Simulation summary

We ran GFN1-xTB (tight binding) on InB5P6 (Amm2) and found that its average volume per atom is 17.5 Å3/atom.

When L11 PdPt (R-3m) is calculated with GGA-PBE, the average volume per atom is 15.5 Å3/atom.

When Ni3MnLa3 (Cmcm) is calculated with GGA-PBE, the average volume per atom is 21.2 Å3/atom.

We ran r2SCAN+D3(BJ) on GaIn7Te4Se4 (Pm) and found that its average volume per atom is 32.2 Å3/atom.

When Sn2HfBa3O9 (P4/mmm) (3 GPa) is calculated with PET-OMat-S (machine-learned potential), the average volume per atom is 14.4 Å3/atom.

We ran rSCAN on cubic germanium telluride (Fm-3m) and found that its average volume per atom is 26.6 Å3/atom. Experiment gives it a volume of 27.27 Å³/atom (diffraction).

We ran optB86b-vdW on ordered W0.5Mo0.5Te2 (P-3m1) and found that its average volume per atom is 25.4 Å3/atom.

We ran vdW-DF2 on rhombohedral double perovskite TaBiBa2O6 (ε_biax = -2% in the (0001) plane) and found that its average volume per atom is 16.8 Å3/atom.

We ran PET-OMat-S (machine-learned potential) on ordered CsBa1.5Sr1.5 (R3m) and found that its average volume per atom is 67.2 Å3/atom.

When ordered Na0.25Li1.75O (P-43m) is calculated with PBE+D3(BJ), the average volume per atom is 8.7 Å3/atom.

We ran GGA-PBEsol on Pt2Mn3W3 (P-6m2) (ε_biax = +3% in the (11-20) plane) and found that its average volume per atom is 14.2 Å3/atom.

We ran GGA-PBEsol on BiLi4Ag2Sb (P4/nmm) (ε_[100] = -1%, uniaxial) and found that its average volume per atom is 17.7 Å3/atom.